Computed values

Q: What does MACE-MPA-0 (machine-learned potential) give for tetragonal Hf₄Ta₃ in I4/mmm, No. 139?
A: The elastic constant C44 is 47.24 GPa, the Poisson's ratio (Hill) is 0.391, the speed of sound (longitudinal, polycrystalline) is 3.379 km s⁻¹, the aggregate shear-wave velocity V_S is 1.431 km s⁻¹ and the Debye temperature Θ_D from the average sound velocity is 176.0 K.

Q: What does DFT-HSE06 give for tetragonal Al₅PtCo₄ in P4/mmm, No. 123 (+1.6% biaxial strain in the (001) plane)?
A: The density of electronic states g(E) within roughly 0.2 eV on either side of the Fermi level is 0.133 states/eV per atom.

Task: estimate the DFT-PBEsol result for monoclinic AlGa₄BN₄Sb₂ in Cm, No. 8.
Answer: average volume per atom 14.4 Å3/atom

Q: What does DFT-HSE06 give for orthorhombic SnIn₂ZnP₄ in Amm2, No. 38?
A: The computed VBM–CBM gap is 0.68 eV.

Task: estimate the rev-vdW-DF2 result for VMo2PtSe8 in P2/m.
Answer: average volume per atom 20.7 Å3/atom

Task: estimate the DFT-PBEsol result for rhombohedral Lu₄Sb₂BiAs in R3̄m, No. 166 (R-3m order with 40% unlike pairs).
Answer: average volume per atom 26.1 Å3/atom

In experiments on Be3N2 (Ia-3), the band gap is 3.8 eV (film, ellipsometry).
Q: What does DFT-HSE06 give for Be3N2 in P63/mmc (+1.5% biaxial strain in the (0001) plane)?
A: The computed VBM–CBM gap is 4.72 eV.

Task: estimate the DFT-PBEsol result for hexagonal Ti₆Ge₂Pt in P6̄2m, No. 189 (on the lattice of Ti6Ge2Si).
Answer: bulk modulus B 162 GPa

Q: What does MACE-MPA-0 (machine-learned potential) give for MoCo5Al2 in R-3m?
A: The bulk modulus B is 216 GPa.

Task: estimate the TM result for monoclinic HgSbAs in C2/m, No. 12.
Answer: density of electronic states g(E) within roughly 0.2 eV on either side of the Fermi level 0.339 states/eV per atom

Task: estimate the MS-B86bl result for rhombohedral Ru₂W₃ in R3̄m, No. 166 (remark: doubtful: it includes the strain energy of another functional's geometry).
Answer: ΔE_f 0.26 eV per atom

Q: What does DFT-r2SCAN give for monoclinic Sn₃Ag₂GeTe₆ in C2/m, No. 12?
A: The ΔE_f is -0.17 eV per atom.

Task: estimate the PET-OMat-S (machine-learned potential) result for Be8HfTa3 in Fmmm.
Answer: average volume per atom 11.8 Å3/atom

Task: estimate the PBEsol0 result for monoclinic ScAsO₄ in P2₁/c, No. 14.
Answer: computed minimum vertical band gap 4.466 eV

Q: What does r2SCAN+rVV10 give for SnAs4Se7 in P-3m1 (+2.4% uniaxial strain along [11-20])?
A: The average lateral strain is -0.783 %.

Experiment gives unstrained TaN (ε, hexagonal, P-62m) a band gap of 0 eV (a metal, no gap).
Task: estimate the DFT-HSE06 result for theta-TaN in P6̄m2, No. 187 (+2.25% shear strain between [1-100] and [11-20]).
Answer: computed VBM–CBM gap 0.00 eV

Q: What does PBEsol+U give for tetragonal IrPrSi in P4/nmm, No. 129 (remark: doubtful: the run may have ended in a false, metastable or unconverged electronic or spin state)?
A: The magnetic moment is 0.84 μ_B/atom.

Q: What does r2SCAN+D3(BJ)-ATM give for triclinic C₄H₆N₄O₃Se₂ in P1̄, No. 2 (-0.8% biaxial strain in the (100) plane)?
A: The computed minimum vertical band gap is 3.440 eV.

Task: estimate the r2SCAN+D4 result for triclinic C₈H₁₀N₁₄O₄ in P1̄, No. 2 (remark: doubtful).
Answer: electron band mass 4.50 m0

Task: estimate the PET-MAD-S 1.6 (machine-learned potential) result for orthorhombic Cu₂Ca₃O₅ in Immm, No. 71 (-0.5% biaxial strain in the (010) plane).
Answer: average volume per atom 12.0 Å3/atom

Task: estimate the PET-OMat-S (machine-learned potential) result for orthorhombic MnReV₆ in Cmmm, No. 65.
Answer: bulk modulus B 209 GPa

Q: What does DFT-PBEsol give for cubic PtPdNb₆ in Pm3̄, No. 200?
A: The ΔE_f is -0.30 eV per atom.

Q: What does DD-r2SCANH give for orthorhombic Al₂Se₃ in Pna2₁, No. 33?
A: The strong optical absorption onset E_onset at 10 μm⁻¹ is 3.268 eV, the reflectance (589 nm) is 23.00 %, the n(589 nm) is 2.843, the 589 nm extinction coefficient is 0.001, the n(193 nm) is 2.727 and the 193 nm extinction coefficient is 2.105.

Experiment gives C2H3N (P21/c) at ambient pressure a volume of 11.06 Å³/atom (201 K, diffraction).
Task: estimate the rVV10 result for monoclinic C₂H₃N in P2₁/c, No. 14 (at 6 GPa).
Answer: average volume per atom 7.7 Å3/atom

Task: estimate the optB86b-vdW result for cubic Co₂Pu in Fd3̄m, No. 227.
Answer: density of electronic states g(E) within roughly 0.2 eV on either side of the Fermi level 3.298 states/eV per atom and largest local magnetic moment (spin contribution) 0.000 Bohr magnetons

Q: What does vdW-DF-C09 give for trigonal Pt₃SeS₃Te₂ in P3m1, No. 156 (P3m1 order with 17% unlike pairs) (remark: doubtful: it includes the strain energy of another functional's geometry)?
A: The energy relative to the P3m1 ordering with 33% unlike pairs is 4.083 meV per atom.

Q: What does SevenNet-l3i5 (machine-learned potential) give for orthorhombic Ru₃Ni₂Sc₆ in Immm, No. 71?
A: The bulk modulus B is 96 GPa.

Q: What does vdW-DF2 give for rhombohedral In₂Hf₅N₃ in R3̄m, No. 166?
A: The density of electronic states g(E) within roughly 0.2 eV on either side of the Fermi level is 0.367 states/eV per atom.

Q: What does DFT-r2SCAN give for rhombohedral Pb₅MgSe₆ in R32, No. 155?
A: The average volume per atom is 34.1 Å3/atom.

Task: estimate the DFT-HSE06 result for monoclinic Zn₂Al₂Au₂Sc₃ in Cm, No. 8.
Answer: ΔE_f -0.64 eV per atom

Task: estimate the DFT-r2SCAN result for tetragonal CuNi₂Pd₄Co in P4mm, No. 99 (-1% biaxial strain in the (001) plane).
Answer: density of electronic states g(E) within roughly 0.2 eV on either side of the Fermi level 0.939 states/eV per atom, DOS spin polarization near E_F -66.34 %, largest local magnetic moment (spin contribution) 2.182 Bohr magnetons, strain energy 1.345 meV per atom and half-trace of the in-plane stress tensor (compression negative) -1.913 GPa

Q: What does DFT-PBEsol give for tetragonal GaNiPd₂ in P4/mmm, No. 123?
A: The elastic constant C12 is 152.7 GPa, the elastic constant C13 is 172.8 GPa, the elastic constant C33 is 209.6 GPa, the elastic constant C44 is 96.45 GPa, the largest local magnetic moment (spin contribution) is 0.414 Bohr magnetons and the Poisson's ratio (Hill) is 0.357.